| Formula | Symmetry | Case | Method | Remark | Result | experimental value |
|---|---|---|---|---|---|---|
| TaNbC | P3m1 | (11-20) surface, 6.3 Å film | DFT (PBE) | - | electron work function 3.5 eV | - |
| Ti3Sn | Pm-3m | neutral Sn vacancy, 32-atom cell, Sn-rich | DFT (PBE) | doubtful: it includes the strain energy of another functional's geometry | defect formation enthalpy ΔHf 2.8 eV | - |
| NbMoAs2 | P-3m1 | Ge substituting for As (site 2 of 2), 1 in 16 | DFT (r2SCAN) | - | lattice constant a 6.742 Å; unit cell dimension c 6.845 Å; average distance from the dopant site to its 6 nearest neighbors 2.617 Å; relative change in volume per atom -0.059 % | - |
| Ge₅C | P6̄2m, hexagonal | arsenic-for-carbon substitution (As_{C}), dopant: As, 16.7% | DFT (r2SCAN) | doubtful | near-Fermi-level density of states (DOS, window half-width ≈ 0.4 eV) 0.123 states/eV per atom | - |
| ordered In₀.₅Ga₀.₅S | - | sheet | DFT (PBEsol) | - | mean nearest-neighbor separation 2.380 Å; distance between the outermost atomic planes 4.957 Å; lattice constant a 3.691 Å; length of lattice vector b 6.422 Å; average distance from In to its 4 nearest neighbors 2.539 Å; average distance from Ga to its 4 nearest neighbors 2.413 Å | - |
| orthorhombic NiGe | Pnma, orthorhombic | (0 0 1) facet, 5.7 Å thick film | optB88-vdW | doubtful: it includes the strain energy of another functional's geometry | surface energy σ 1.5 J/m^2 | - |
| ZrTi3N4 | Pm-3m | neutral Ti vacancy, 32-atom cell, from the pure elements | SevenNet-0 (machine-learned potential) | - | defect formation enthalpy ΔHf 3.4 eV | - |
| ordered Sn₀.₅Ge₀.₅Se₀.₅Te₀.₅ | Pmc2₁, orthorhombic | sheet, layer number N = 1 | DFT (PBE) | - | calculated min. direct gap 0.983 eV | - |
| Ga2Cu | - | (110) film, about 10 Å thick, with Co for the outermost Ga | DFT (PBEsol) | - | mean nearest-neighbor separation 2.363 Å; distance between the outermost atomic planes 8.406 Å; substituent–host nearest-neighbor distance in the film 2.402 Å | - |
| 6R-PbI₂ | - | sheet, 4 ML | hybrid DFT (HSE06) | - | E_vac − E_VBM 6.7 eV | - |
| ReSTe | R3m | sheet, 2 layers | LDA (VWN) | - | calculated band-gap energy 0.0 eV | - |
| Hf3TiO8 | I-42m | - | PET-OMat-S+D3(BJ) (machine-learned potential) | - | energy relative to the composition-weighted average of HfO₂ and TiO₂ in their P42/nmc forms -26.98 meV per atom | - |
| hcp Sr | - | (101̄0) facet, 3.6 Å thick film | DFT (r2SCAN) | - | mean nearest-neighbor separation 4.236 Å; separation of the film's two opposite outermost atomic planes 0.711 Å; min. internuclear distance 4.236 Å | - |
| MnCl₃ | P3₂12, trigonal | sheet, layer number N = 1 | DFT (PBE) | not the ground state | largest local magnetic moment (spin contribution) 3.606 μB | - |
| YB₂C₂ | P4/mbm, tetragonal | (1 0 1) facet, 10.2 Å thick film | DFT (r2SCAN) | - | near-Fermi-level density of states (DOS, window half-width ≈ 0.2 eV) 0.184 states/eV per atom | - |
| akimotoite (MgSiO₃) | - | - | DFT (PBE) | - | mean atomic volume 9 Å^3/atom | volume = 8.75 Å³/atom (diffraction) |